Simulation summary

* WVS4 in P-6m2, Br substituting for S (next to 3 V), 6.25% Br: PBE+D3(BJ) density of states within about 0.4 eV of the Fermi energy 0.311 states/eV per atom
* PtNiGeSi in Pmc21, (010) surface, 18.0 Å film: DFT (LDA) density of states within about 0.2 eV of the Fermi energy 0.410 states/eV per atom
* fluorite-type PtGa2 in Fm-3m, No. 225, Au_{Pt} defect, 1/8 substitution: MACE-MPA-0 (machine-learned potential) energy of substitution 0.97 eV
* Zr2NiZnAl2 in C2/m, No. 12: PET-OMat-S (machine-learned potential) lowest optical phonon frequency at Γ (imaginary shown as negative) 91.56 cm⁻¹
* indium (In) in Im-3m, No. 229, (001) facet, 5.7-Å-thick slab: DFT (PBEsol) vacuum work function 3.94 eV [measured: In (tetragonal, I4/mmm): work function = 4.12 eV]
* rock salt tin selenide: DFT (LDA) V/N 25.5 Å³ per atom [measured: volume = 27.27 Å³/atom (diffraction)]
* zinc blende Si0.5Ge0.5, As_{Ge} defect, 1/16 substitution: DFT (PBE) theoretical widest DOS gap near the Fermi level EF 0.460 eV, theoretical electronic gap between occupied and empty levels 0.000 eV [measured: Si0.5Ge0.5 (alloy, amorphous): optical gap = 1.43 eV (film, hydrogenated a-Si,Ge:H, about 50 at.% Ge, magnetron sputtered, Tauc plot)]
* GaAl4As5 in R3m, (11-20) surface, 8.1 Å film: DFT (PBE) ionization energy 5.28 eV
* monoclinic KO3Cl: HSE06@PBE theoretical bandgap 7.23 eV [measured: band gap = 8.0 eV (reflection and photoemission yield spectra)]
* In3Al2GaP3As3 in Cm: DFT (PBEsol) bulk elastic modulus 69 GPa
* (100) Ti2NiSn surface in Ama2, No. 40, 6.8-Å-thick slab: DFT (PBE) vacuum work function 4.13 eV
* ordered Al0.5In0.5GaO3 in R3, No. 146, Sn_{Al} defect, 1/4 substitution: PBEsol+D3(BJ) (remark: doubtful: it includes the strain energy of another functional's geometry) energy of substitution 5.08 eV
* Hg4TeS3 in P-43m, neutral Te vacancy, 32-atom cell: DFT (PBEsol) average outward relaxation of the first-neighbor shell around the defect -0.513 Å, greatest distance moved by any host atom 0.873 Å
* silica (SiO2) in I-4, No. 82: HSE06@PBE theoretical bandgap 7.47 eV [measured: SiO2 (phase not stated): band gap = 9.0 eV (indirect)]
* ordered In1.5Ga0.5O3 in R3, No. 146, Zn_{In} defect (site 3 of 3), 1/12 substitution: PET-OMat-S (machine-learned potential) energy of substitution 1.57 eV
* CdI2-type tin diselenide: HSE06@PBE theoretical bandgap 0.92 eV [measured: band gap = 1.21 eV (1T layered hexagonal (trigonal), 77.6 K, scanning tunneling spectroscopy)]
* Ba2ZrNbO6 in P4/mmm, No. 123, Nb_{i}^{0} defect, 30-atom host supercell, chemical potentials taken from the elemental phases: DFT (PBEsol) (remark: doubtful) E_f 6.15 eV
* ordered Sn0.4Ge0.6Se0.6Te0.4 in Cm, No. 8: revTPSS theoretical electronic gap between occupied and empty levels 0.140 eV
* Ga3PAsSb in P3m1, (11-20) surface, 4.1 Å film: WC EA 3.85 eV
* (001) FeB-type YNi surface, 11.0-Å-thick slab: DFT (PBE) density of states within about 0.2 eV of the Fermi energy 0.665 states/eV per atom
* SnCuO2 in P4mm, No. 99, sheet, 1-layer: PBE+D3(BJ) vacuum work function 5.10 eV
* face-centered cubic rhodium: MS2 density of states within about 0.4 eV of the Fermi energy 1.254 states/eV per atom
* CaMgC2N4 in C2/m: DFT (PBEsol) lattice parameter a 9.831 Å, length of lattice vector b 3.447 Å, cell length c 6.022 Å, mass density 2.398 g/cm³, average nearest-neighbor distance 1.500 Å, β angle of the conventional unit cell 101.4 deg
* (10-10) MgCaO2 surface in R-3m, No. 166, 3.7-Å-thick slab: DFT (PBEsol) theoretical Eg^dir 2.478 eV